Computed values

* rhombohedral Sb, uniaxial strain ε = +2.4% along [0001]: PBE unit cell dimension a 4.349 Å, calculated density 6.317 g/cc, mean distance to the closest neighbouring atom 2.941 Å, min. Sb–1NN distance 2.941 Å, longest Sb–neighbour distance in the first coordination sphere 2.941 Å, ⟨ε⊥⟩ -0.451 % [measured: unstrained Sb (A7, R-3m): a = 4.301, c = 11.232 Å (78 K); unstrained Sb (grey, R-3m): density = 6.68 g/cm³ (293 K)]
* trigonal SSeTeZn3 (P3m1, no. 156), (11-20) in-plane biaxial strain of +3%: Stillinger-Weber (force field) cell volume per atom 24.6 Å³ per atom
* orthorhombic PdSn4 (Ccce, no. 68): PET-MAD-S 1.6 (machine-learned potential) cell volume per atom 24.2 Å³ per atom [measured: volume = 23.55 Å³/atom (diffraction)]
* ZrTiPd2Si4 (Pm), +2% biaxial strain in the (100) plane: r2SCAN mean density of states in a window of roughly ±0.2 eV centred on EF 0.269 states/eV per atom, strain-induced change in total energy 5.669 meV/atom, mean in-plane stress (negative in compression) 2.890 GPa
* Li4Pd2AgAl (R-3m): PBEsol enthalpy of formation -0.33 eV atom⁻¹
* cubic Au4InP (F-43m, no. 216), in the unit cell of Au4InAs: WC (remark: doubtful) mean density of states in a window of roughly ±0.2 eV centred on EF 0.397 states/eV per atom
* tetragonal ordered In0.5Ga0.5As (P-4m2, no. 115), in the unit cell of InGaP2: PBE theoretical minimum vertical band gap 0.331 eV [measured: In0.5Ga0.5As (alloy, F-43m): band gap = 0.72 eV (polycrystal, 300 K, direct, n = 5e16 to 2.5e18 cm-3, photoconductivity)]
* monoclinic GeLi2MgO4 (C2/m, no. 12): rigid-ion Morse (force field) lowest optical phonon frequency at Γ (imaginary shown as negative) 193.3 cm-1
* monoclinic C5Ge5Si6 (Cm, no. 8): PBE mean density of states in a window of roughly ±0.4 eV centred on EF 0.125 states/eV per atom
* cubic IrSn2 (Fm-3m, no. 225): revPBE lowest optical phonon frequency at Γ (imaginary shown as negative) 136.7 cm-1
* tetragonal InS (I4/mcm, no. 140): HSE06@PBE theoretical minimum vertical band gap 0.777 eV [measured: InS (Pnnm): smallest direct gap = 2.44 eV (single crystal, 300 K, optical measurements)]
* monoclinic Pb6SSe5 (C2/m, no. 12), pressure: 1 GPa: PBE unit cell dimension a 7.523 Å, lattice constant b 13.03 Å, lattice parameter c 7.524 Å, calculated density 7.975 g/cc, mean distance to the closest neighbouring atom 3.039 Å, min. S–1NN distance 3.017 Å